Calculated properties

r2SCAN predicts that MoSi2-type Ti2Pd [I4/mmm] (+1.5% biaxial strain in the (001) plane) (remark: without LO-TO splitting) has a highest zone-center phonon frequency of 314 cm-1.
Experimentally, InSb (F-43m) has a highest zone-centre phonon of 180 cm⁻¹ (zinc blende, Raman spectroscopy). PBEsol gives zinc-blende InSb [F-43m] (remark: without LO-TO splitting) a highest zone-center phonon frequency of 173 cm-1.
SevenNet-l3i5 (machine-learned potential) predicts that Ca3BN3 [P4/mmm, No. 123] (-3.6% biaxial strain in (001), no Poisson relaxation) (remark: without LO-TO splitting) has a highest zone-center phonon frequency of 1759 cm-1.
In experiments on unstrained MgCO3 (R-3c), the highest zone-centre phonon is 1446 cm⁻¹ (single crystal, Raman). PBEsol gives calcite-type MgCO3 (-0.5% isotropic strain within the (0001) plane) (remark: without LO-TO splitting) a highest zone-center phonon frequency of 1452 cm-1.
Experiment gives unstrained PdK2Br4 (P4/mmm) a highest zone-centre phonon of 254 cm⁻¹ (powder, far-infrared spectrum). PBEsol predicts that PdK2Br4 [P4/mmm, No. 123] (+2% [001] uniaxial strain) (remark: without LO-TO splitting) has a highest zone-center phonon frequency of 259 cm-1.
PET-MAD-S 1.6 (machine-learned potential) predicts that AlB2-type HfB2 (P = 10 GPa) (remark: without LO-TO splitting) has a highest zone-center phonon frequency of 843 cm-1.
In experiments on LiI (Fm-3m), the highest zone-centre phonon is 144 cm⁻¹ (film, far-infrared transmission). PBEsol gives zinc-blende LiI [F-43m] (remark: without LO-TO splitting) a highest zone-center phonon frequency of 270 cm-1.
PBEsol predicts that CdZnS2 [P3m1] (remark: without LO-TO splitting) has a highest zone-center phonon frequency of 324 cm-1.
PBEsol gives PtK2 [Fm-3m, No. 225] (remark: without LO-TO splitting) a highest zone-center phonon frequency of 119 cm-1.
r2SCAN gives IrCu [P4/mmm, No. 123] (remark: without LO-TO splitting) a highest zone-center phonon frequency of 246 cm-1.
r2SCAN gives MoNbZrC2 [R3m, No. 160] (remark: without LO-TO splitting) a highest zone-center phonon frequency of 621 cm-1.
PET-MAD-S 1.6 (machine-learned potential) gives MoTiC [I-4m2, No. 119] (remark: without LO-TO splitting) a highest zone-center phonon frequency of 731 cm-1.
When unstrained LiF (Fm-3m) is measured, the highest zone-centre phonon is 305.2 cm⁻¹. PBEsol gives griceite (LiF) (+0.5% [001] uniaxial strain) (remark: without LO-TO splitting) a highest zone-center phonon frequency of 307 cm-1.
PET-OMat-S (machine-learned potential) predicts that WTa2Pt [P4/mmm] (remark: without LO-TO splitting) has a highest zone-center phonon frequency of 183 cm-1.
PBEsol gives NaZn3 [Pm-3m] (remark: without LO-TO splitting) a highest zone-center phonon frequency of 242 cm-1.
As measured, BN (F-43m) has a highest zone-centre phonon of 1056 cm⁻¹ (zinc blende (cubic), Raman scattering). PET-OMAD-S (machine-learned potential) gives cubic BN (remark: without LO-TO splitting) a highest zone-center phonon frequency of 1026 cm-1.